Measurements on Cs2Ba3(P2O7)2 (P212121) find a = 9.017, b = 9.606, c = 18.689 Å (296 K, diffraction, on the paper's own axes). Calculations on Cs₂Ba₃(P₂O₇)₂ (P2₁2₁2₁) with vdW-DF3-opt2 yield a lattice constant a of 8.998 Å, a lattice constant b of 9.542 Å and a lattice constant c of 18.725 Å.

In the lab, TlTaS3 (Pnma) shows an optical gap of 0.78 eV (at an unstated temperature). With QSGW, we obtain for TlTaS₃ (thallium tantalum sulfide) (Pnma) (r2SCAN-optimized structure) a computed least direct gap of 1.51 eV.

Experiment gives In (I4/mmm) a volume of 26.02 Å³/atom (diffraction). Calculations on In (I4/mmm) with AM05 yield a volume of 26 Å³ per atom.

As measured, MgAg (Pm-3m) has a = 3.287 Å (CsCl type (B2)). With HSE06+D3, we obtain for B2 MgAg (Pm3̄m) a lattice constant a of 3.244 Å.

When BaClF (P4/nmm) is measured, the C11 is 71.9 GPa (sound velocities), the C12 is 28.2 GPa (sound velocities) and the C13 is 31.9 GPa (sound velocities). With MS2, we obtain for matlockite-type BaClF (P4/nmm) an isotropic shear modulus of 20.0 GPa, an isotropic Young's modulus of 52.3 GPa, an isotropic Poisson's ratio of 0.309, an elastic constant C11 of 74.6 GPa, an elastic constant C12 of 26.2 GPa and an elastic constant C13 of 36.6 GPa.

As measured, ErPO4 (I41/amd) has a formation enthalpy of -1985 kJ/mol (powder, 298 K, oxide-melt drop solution calorimetry). With HSEsol, we obtain for ErPO₄ (I4₁/amd) a formation energy of -3.3 eV per atom.

In experiments on Cr2O3 (R-3c), the shear modulus is 123.2 GPa (eskolaite, single crystal, 298 K, isotropic average), the Young's modulus is 314 GPa (experimental value quoted through Pina et al.), the Poisson's ratio is 0.266 (isotropic average of measured elastic constants), the C11 is 374 GPa (single crystal), the C12 is 148 GPa (eskolaite, 298 K) and the C13 is 175 GPa (single crystal). Calculations on Cr2O3 (R-3c) with revPBE+D3 yield an isotropic shear modulus of 99.4 GPa, an isotropic Young's modulus of 258 GPa, an isotropic Poisson's ratio of 0.296, an elastic constant C11 of 310 GPa, an elastic constant C12 of 132 GPa and an elastic constant C13 of 173 GPa.

In experiments on Be3Al2Si6O18 (P6/mcc), the shear modulus is 79.2 GPa (beryl, 298 K, Voigt-Reuss-Hill average), the Poisson's ratio is 0.306 (beryl, single crystal, 298 K, sample of density 2.724 g/cm3, Hill average from single-crystal elastic constants, ultrasonic pulse), the C11 is 280 GPa (beryl, single crystal, 298 K), the C12 is 128.9 GPa (hexagonal, single crystal, 298 K) and the C13 is 118.5 GPa (hexagonal, single crystal, 298 K). With DFT-HSE06, we obtain for Be₃Al₂Si₆O₁₈ (P6/mcc) an isotropic shear modulus of 78.8 GPa, an isotropic Young's modulus of 207 GPa, an isotropic Poisson's ratio of 0.315, an elastic constant C11 of 313 GPa, an elastic constant C12 of 133 GPa and an elastic constant C13 of 124 GPa.

In experiments on WO3 (P21/c), the formation enthalpy is -200.84 kcal/mol (298 K). Calculations on gamma-WO₃ with r²SCAN0 yield a formation energy of -2.2 eV per atom.

Calculations on zircon LuVO₄ with DFT-PBE (remark: the highest polar mode's) yield a TO phonon at Γ of 795 cm⁻¹.

As measured, Cr3C2 (Pnma) has a volume of 8.98 Å³/atom (diffraction). With r²SCAN0, we obtain for tongbaite (Cr₃C₂) a volume of 10 Å³ per atom.

In the lab, NiO (Fm-3m) shows a highest zone-centre phonon of 399 cm⁻¹ (at room temperature, by infrared reflectivity, on a single crystal). Calculations on NiO (Fm-3m) with DFT-r2SCAN (remark: without LO-TO splitting) yield a highest zone-center phonon frequency of 385 cm⁻¹.